DFT results

Q: What does PET-MAD-S 1.6 (machine-learned potential) give for Al₂SSe₂ [Cc] ((010) plane strained biaxially by -2%)?
A: The volume per atom is 23.6 A^3/atom.

Task: estimate the DFT (r2SCAN) result for CaCdZnS3 [Cm].
Answer: ρ 3.485 g cm⁻³, average nearest-neighbor distance 2.437 Å, a 13.77 Å, unit-cell parameter b 4.089 Å, c 5.874 Å and lattice angle β of the conventional cell 115.1 degrees

Task: estimate the hybrid DFT (HSE06) result for RuCuAl₆ [Fm-3m].
Answer: formation enthalpy -0.20 eV per atom

Q: What does DFT (r2SCAN) give for Lu4S4TeSe [C2/m]?
A: The electron effective mass m* is 0.37 m_0.

Task: estimate the PET-OMat-S (machine-learned potential) result for ZrIrCoAl [F-43m].
Answer: formation enthalpy -0.74 eV per atom

Q: What does r2SCAN+D3(BJ) give for CdSbO2F [P21/m] (+0.5% biaxial strain in the (100) plane)?
A: The elastic strain energy is 0.332 meV/atom and the mean in-plane stress σ∥ (positive = tensile) is 0.701 GPa.

Task: estimate the hybrid DFT (HSE06) result for Heusler Rh₂CuSn.
Answer: volume per atom 14.5 A^3/atom
In the lab, it shows a volume of 14.51 Å³/atom (diffraction).

Task: estimate the DFT (LDA) result for Mn₆Mo₂W [Fmmm] (remark: doubtful: it includes the strain energy of another functional's geometry).
Answer: enthalpy of mixing ΔH_mix from the I4/mmm end members Mn₂Mo and Mn₂W -0.231 meV/atom